Calculated properties

We ran HSE06 on silver gallium sulfide (space group P3m1) and found that its elastic modulus C44 is 17.93 GPa, its Poisson's ratio (Hill) is 0.389, its polycrystalline longitudinal sound velocity is 4.418 km/s, its transverse wave speed c_T in a polycrystalline solid is 1.885 km/s and its Debye temperature from elastic constants is 238.0 K. Measurements on AgGaS2 (I-42d) find a Poisson's ratio of 0.37 and a Debye temperature of 255 K.
We ran HSE06 on Gd2B3C2(100) (space group Cmmm) (8.5 Å thick layer) and found that its work function Φ is 3.59 eV.
When LiMnCl3 (space group R-3) is calculated with LDA, the Voigt–Reuss–Hill shear modulus is 17.75 GPa, the VRH-averaged elastic modulus E is 46.61 GPa, the elastic modulus C11 is 66.79 GPa, the elastic modulus C12 is 30.95 GPa, the elastic modulus C13 is 28.22 GPa and the elastic modulus C33 is 65.17 GPa.
When the In_Cd defect in BaCdOSe (space group P63mc) (substituted fraction x = 1/8) is calculated with AM05 (remark: doubtful: the moment doesn't fit the electron count, so bands are partly filled on this k-mesh), the net spin magnetisation per cell is 0.556 μB and the maximum spin magnetic moment on a single atom is 0.103 μB.
When the Se_Br defect (site 3 of 3) in Sc2H2ClBr3 (space group P3m1) (substituted fraction x = 1/12) is calculated with rVV10, the energy of substitution is 2.47 eV.
When the neutral Mg_Al defect in CaMgAl4 (space group F-43m) (48-atom supercell, referenced to the pure elements) is calculated with r2SCAN+D3(BJ) (remark: doubtful: it includes the strain energy of another functional's geometry), the formation enthalpy is 0.16 eV.
When the Al_V defect in VCo3 (space group Pm-3m) (substituted fraction x = 1/8) is calculated with PBEsol, the energy of substitution is -0.05 eV.
We ran r2SCAN on CsRhSe2 (space group P-3m1) (remark: doubtful) and found that its effective mass of electrons is 0.41 m_e.
When the (311) surface of VIr3 (space group Pm-3m) (6.9 Å film) is calculated with LDA (remark: doubtful: it includes the strain energy of another functional's geometry), the surface energy γ is 4.05 J/m2.
We ran LDA on YNiIn2(001) (space group Cmcm) (3.6 Å thick layer) and found that its DOS near E_F (about ±0.2 eV) is 1.192 states/eV per atom.
When In2Ga3As3Sb2(010) (space group Cm) (6.4 Å thick layer) is calculated with HSE06, the EA is 4.35 eV.
When Cu2Al(10-10) (space group P-3m1) (14.2 Å thick layer) is calculated with LDA (remark: doubtful: the cells may differ in a second way, such as a distortion that only some of them made, so their differences needn't come from the stated change), the work function Φ is 4.54 eV.
We ran HSE06 on Au3Al3Se5S (space group Cm) and found that its calculated density is 6.795 g cm⁻³, its average distance from each atom to its closest neighbor is 2.405 Å, its unit-cell parameter a is 6.452 Å, its cell parameter along the b axis is 11.18 Å, its c is 7.750 Å and its lattice parameter β (conventional cell) is 106.2 deg.
We ran HSE06 on TiIrGe(001) (space group Pnma) (3.7 Å thick layer) and found that its DOS near E_F (about ±0.2 eV) is 0.497 states/eV per atom.
When a two-dimensional crystal of CdSn7O8 (space group Pmm2) (number of layers: 1) is calculated with r2SCAN+rVV10, the average distance from each atom to its closest neighbor is 2.161 Å, the separation of the outermost nuclei along the surface normal is 2.523 Å, the unit-cell parameter a is 4.072 Å and the cell parameter along the b axis is 14.16 Å.
We ran HSE06 on BaCu2P4 (space group Fddd) and found that its theoretical E_g is 0.00 eV.
When YMnNiGe2 (space group I-4m2) is calculated with SevenNet-0 (machine-learned potential), the volume is 16.6 A^3/atom.
We ran MACE-MPA-0 (machine-learned potential) on monoclinic wolframite-type copper tungstate(010) (11.0 Å thick layer) (remark: not the ground state) and found that its surface energy γ is 0.85 J/m2.
We ran r2SCAN on BaVAsO6(11-20) (space group P312) (7.5 Å thick layer) and found that its surface energy γ is 0.55 J/m2.
We ran r2SCAN on the Cd_Pd defect in La4PdAg3 (space group P4/mmm) (substituted fraction x = 1/4) and found that its DOS near E_F (about ±0.4 eV) is 0.882 states/eV per atom.
We ran r2SCAN+D3(BJ) on the Ge_Ga defect (site 1 of 8) in Ga8TeSe5S2 (space group Pm) (substituted fraction x = 1/32) and found that its theoretical width of the largest electronic gap close to E_F is 1.031 eV and its theoretical gap between the highest occupied and lowest unoccupied levels is 0.000 eV.
When ScGa2AlN4 (space group Ama2) is calculated with r2SCAN, the volume is 11.9 A^3/atom.
We ran SG4 on Pt2MgGa2 (space group Cm) (remark: doubtful: it includes the strain energy of another functional's geometry) and found that its energy relative to the composition-weighted average of Pt2Mg3 and Pt2Ga3 in their P-3m1 forms is -55.62 meV per atom.
When cerium niobate (space group C2/c) is calculated with PBEsol, the net magnetization is 0.17 Bohr magnetons per atom.